Simulation summary

Compound & Space group & experimental value & Functional & Result \\
\hline
Gd2ICl5 & Amm2 & - & HSE06 & computed minimum direct band gap 3.43 eV \\
Sr4Bi2O (strontium bismuth oxide) & I4mm, tetragonal & - & HSE06 & computed minimum direct band gap 1.60 eV \\
scheelite-type calcium molybdate & I4_1/a, tetragonal & band gap = 3.79 eV (tetragonal scheelite, powder, UV-vis diffuse reflectance), band gap = 4.76 eV (single crystal, optical absorption edge) & HSE06 & computed minimum direct band gap 4.86 eV; computed fundamental gap including spin–orbit effects 4.86 eV \\
Bi2SeS2 & Pnma & - & HSE06 & computed minimum direct band gap 1.63 eV \\